Computed values

1. PtBr2F2 (#53): rev-vdW-DF2 magnetic moment per atom 0.0 μB/atom
2. Ni4Mn4Ti7TaO24 (#146): DFT-r2SCAN (remark: the magnetic order is undecided) magnetic moment per atom 0.1 μB/atom
3. Sr-In compound Sr4In (#14): DFT-r2SCAN (remark: the magnetic order is undecided) magnetic moment per atom 0.2 μB/atom
4. Sn2GeWSe5 (Pc): HSE06+D3 magnetic moment per atom 0.0 μB/atom
5. tolovkite (IrSbS) (P213): r2SCAN+rVV10 magnetic moment per atom 0.0 μB/atom
6. Cu5Sn4 (P21/c): DFT-r2SCAN magnetic moment per atom 0.0 μB/atom
7. CsLa8Zn4Ge3AsO9 (P21/m): DFT-r2SCAN magnetic moment per atom 0.0 μB/atom
8. Pt4Bi3Sb5 (R3): DFT-PBEsol magnetic moment per atom 0.0 μB/atom
9. TaPd2 (I4/mmm): DFT (LDA) magnetic moment per atom 0.0 μB/atom
10. Zn3TeO6 (#148): r2SCAN+rVV10 magnetic moment per atom 0.0 μB/atom
11. zinc gallium tin antimonide ZnGaSnSb3 (#44): r2SCAN+rVV10 magnetic moment per atom 0.0 μB/atom
12. hafnium niobium germanide Hf15NbGe16 (#8): DFT (LDA) magnetic moment per atom 0.0 μB/atom
13. sillenite Bi12GaO20: DFT-r2SCAN magnetic moment per atom 0.0 μB/atom
14. LaScS3 (Pnma): DFT-HSE06 magnetic moment per atom 0.0 μB/atom
15. niobium molybdenum oxide Nb2Mo3O14 (#31): DFT-r2SCAN magnetic moment per atom 0.0 μB/atom
16. rubidium platinum tin selenide Rb2PtSnSe4 (#140): r2SCAN+rVV10 magnetic moment per atom 0.0 μB/atom
17. ZrBi2 (I4/mcm): DFT-r2SCAN magnetic moment per atom 0.0 μB/atom
18. La8Ti7SnRuSb7O48 (#149): DFT-r2SCAN (remark: the magnetic order is undecided) magnetic moment per atom 0.0 μB/atom
19. Mn3Rh4Pd2Ga2Ge (P21/m): DFT-r2SCAN magnetic moment per atom 1.1 μB/atom
20. Hg4SiTe6 (#198): r2SCAN+rVV10 magnetic moment per atom 0.0 μB/atom
21. gadolinium ruthenium silicide GdRu2Si2 (#139): DFT-r2SCAN magnetic moment per atom 1.4 μB/atom [measured: saturation moment per atom = 1.4 μB (ThCr2Si2-type tetragonal, forced ferromagnetic, single crystal, 5 K, magnetization)]
22. Ba4HfTiSe4S4 (#65): DFT-r2SCAN magnetic moment per atom 0.0 μB/atom
23. beryllium hafnium telluride Be8Hf9Te8 (#164): r2SCAN+rVV10 magnetic moment per atom 0.0 μB/atom
24. tantalum niobium oxide TaNb2O6 (#14): DFT-r2SCAN magnetic moment per atom 0.0 μB/atom
25. hafnium silicide Hf2Si (#140): DFT-r2SCAN magnetic moment per atom 0.0 μB/atom
26. Ir2Si3S3 (#148): DFT-r2SCAN magnetic moment per atom 0.0 μB/atom
27. CS2 (#64): r2SCAN+rVV10 magnetic moment per atom 0.0 μB/atom
28. AlPO4 (#148): r2SCAN+rVV10 magnetic moment per atom 0.0 μB/atom
29. CdFe16Ge7O32 (#215): r2SCAN+U magnetic moment per atom 0.0 μB/atom
30. ruthenium aluminum antimonide RuAlSb (#64): r2SCAN+rVV10 magnetic moment per atom 0.0 μB/atom
31. radium hafnium nitride Ra3Hf8N12 (#164): DFT-r2SCAN magnetic moment per atom 0.0 μB/atom
32. Sc2GeO5 (#58): DFT-HSE06 magnetic moment per atom 0.0 μB/atom